First-principles data

Cd$_2$HgZn$_2$S$_5$ in Cm, S-site Se (site 2 of 5), sublattice concentration 1/15 by PBE → substitutional energy 0.01 eV
ordered Sn$_{0.5}$Si$_{0.5}$O$_2$ in C222$_1$, Sn-site Sb, sublattice concentration 1/4 by AM05 → total magnetic moment per cell 1 Bohr magnetons, maximum spin magnetic moment on a single atom 0.335 Bohr magnetons
ordered ZnS$_{0.4}$Te$_{0.6}$ in Cm, neutral interstitial H, relative to the pure elements, supercell of 30 atoms by PBEsol → E$_{form}$ 1.44 eV
ordered WS$_{1.5}$Se$_{0.5}$ in Pm, freestanding sheet, layer number N = 1 by HSE06@PBE → conduction band minimum below the vacuum level 3.31 eV
LiTaO$_3$ in Cmcm by MACE-MPA-0 (machine-learned potential) → atomic volume 14.8 Å3/atom [observed: LiTaO3 (R3c): volume 10.57 Å³/atom (293 K, diffraction)]
ordered CdS$_{0.6}$Se$_{0.4}$ in R$\bar{3}$m by PBE → computed electronic band gap 0.00 eV
Rb$_2$KFeF$_6$ in Fm$\bar{3}$m, K-site Sr, sublattice concentration 1/4 by r2SCAN → total magnetic moment per cell 19 Bohr magnetons, maximum spin magnetic moment on a single atom 4.142 Bohr magnetons
NaCl-type RbBr(110), t$_{film}$ = 14.5 Å by HSE06 → computed smallest direct gap 4.898 eV [observed: bulk RbBr (NaCl structure, Fm-3m): band gap 7.51 eV]
β-Ag$_2$Te(001) in P2$_1$/c, t$_{film}$ = 11.4 Å by r2SCAN → valence band maximum below the vacuum level 4.28 eV
MgI$_2$, freestanding sheet by revPBE → computed electronic band gap 3.78 eV
SrCuP in P6$_3$/mmc, P-site S, sublattice concentration 1/8 by LDA (remark: doubtful) → density of states within about 0.4 eV of the Fermi energy 0.235 states/eV per atom
BaSrGa$_3$Al in P3m1, Sr-site La, sublattice concentration 1/4 by vdW-DF → density of states within about 0.4 eV of the Fermi energy 0.559 states/eV per atom
Ru$_2$PtNi$_2$Al$_5$ in P4/mmm by PET-OMat-S (machine-learned potential) → bulk modulus B 174 GPa
ZnSnN2 in R3m, neutral Sn-on-Zn antisite, 28-atom cell, from the pure elements by PET-OMat-S (machine-learned potential) → E$_{form}$ 0.79 eV
LuGaO$_3$ in R3c by r2SCAN → atomic volume 11.2 Å3/atom
HfNb$_2$Zr$_3$C$_3$N$_3$ in P31m by SevenNet-l3i5 (machine-learned potential) → atomic volume 12.1 Å3/atom
SnBiSbSe$_4$ in R3m, neutral antisite Se on the Sn sublattice, calculated in a cell of 28 atoms by rev-vdW-DF2 → average displacement of first-nearest-neighbor atoms away from the defect site 0.152 Å, maximum change in position of a host atom 0.184 Å
γ-AlH$_3$(010), t$_{film}$ = 3.7 Å by HSE06@PBE → computed smallest direct gap 4.456 eV [observed: bulk AlH3 (R-3c): optical gap 3.72 eV (powder, UV-vis diffuse reflectance absorption edge)]
WMo2 in Fmmm, (100) surface, 7.8 Å film by PBEsol → vacuum work function 4.18 eV
orthorhombic TiNiSi(001), t$_{film}$ = 3.5 Å by PBEsol → surface formation energy 2.60 J/m²
WHfO$_4$ in Pmmm by PET-MAD-S 1.6 (machine-learned potential) → atomic volume 11.9 Å3/atom
TaMoS3Se in P3m1, Bi substituting for S (site 1 of 3), 1 in 12 by optB88-vdW → density of states within about 0.4 eV of the Fermi energy 0.303 states/eV per atom
InGaAsSb in Pmm2, neutral antisite Sb on the In sublattice, calculated in a cell of 32 atoms by LDA (remark: doubtful) → total magnetic moment per cell 0.268 Bohr magnetons, maximum spin magnetic moment on a single atom 0.067 Bohr magnetons
CuInSSe(010) in Cc, t$_{film}$ = 4.0 Å by PET-OMat-S (machine-learned potential) → surface formation energy 0.29 J/m²